formula & space group & case & functional & electron affinity (EA) [eV] & lab value \\
\hline
InSe & #160 & 2D slab, 2 layers thick & TPSS & 4.49 & InSe (layered, R3m): electron affinity 4.45 eV (few layers) \\
Ge6Te5S & - & sheet & PBE0@PBE & 2.88 & - \\
hexagonal ZnS (10-10) surface & - & film thickness 13.3 Å & DFT (PBE) & 3.82 & ZnS (zincblende, F-43m): electron affinity 3.9 eV \\
Se$_2$SiO$_6$ (010) surface & #14 & film thickness 6.5 Å & rSCAN & 4.48 & - \\
InAl$_2$P$_2$As (11-20) surface & #156 & film thickness 8.0 Å & HSEsol & 4.04 & - \\
wurtzite InN (11-20) surface & #186 & film thickness 3.5 Å & DFT-LDA & 4.51 & InN (P63mc): electron affinity 5.7 eV \\
wurtzite InAs (10-10) surface & #186 & film thickness 14.9 Å & DFT (PBEsol) & 4.46 & InAs (zincblende, F-43m): electron affinity 4.9 eV (298 K) \\
In$_2$Al$_2$N$_3$As (010) surface & #8 & film thickness 7.0 Å & DFT (PBEsol) & 4.33 & - \\